formula  symmetry  case  theory  remark  result  experiment
olivine LiNiAsO₄  -  -  PBE+U  -  formation energy from the elements -1.83 eV per atom  -
Au1 Sn1  No. 221  -  PBEsol  -  formation energy from the elements -0.05 eV per atom  Au1 Sn1 (P63/mmc): formation enthalpy = -30.8 kJ/mol (solution calorimetry)
RuNi2Pb  Fm-3m  -  PET-OMat-S (machine-learned potential)  -  V/N 14.6 Å^3/atom  -
Pb1 S1 Se1 Zn1  No. 156  -  PBEsol  -  mh* (harmonic average over directions) 0.468 mₑ; c11 68.34 GPa; c12 28.83 GPa; c13 20.51 GPa; c33 57.50 GPa  -
Hf3 S5 Se1  No. 156  -  r2SCAN+D3(BJ)-ATM+SOC  -  CBM effective mass 0.58 mₑ  -
Nb1 S2 Se2 W1  -  isolated sheet, ε_biax = +1.5% in plane  r2SCAN+rVV10  -  electronic DOS in a window of about ±0.2 eV centered on the Fermi energy 0.517 states/eV per atom  -
Re1 S8 Ti3  No. 187  -  optB86b-vdW  -  calculated band-gap energy 0.00 eV  -
Hf4CN3  C2/m  C2/m order with 46% unlike pairs  PET-OMAD-S (machine-learned potential)  -  incompressibility 258 GPa  -
Ag4 Au1 Ni1 Sn2  No. 115  -  PET-OMat-S (machine-learned potential)  without LO-TO splitting  highest-frequency Γ mode without LO–TO splitting 145 1/cm  -
B1 Ga2 P2 Sb1  No. 156  -  PBE  -  calculated band-gap energy 0.00 eV  -
TiTaW2N4  P3m1  at 1.5 GPa  PBE  -  volumetric change -0.619 %  -
Co1 Ni1 Si1  No. 216  -  LDA (VWN)  -  net magnetic moment μ 0.32 μB/atom  -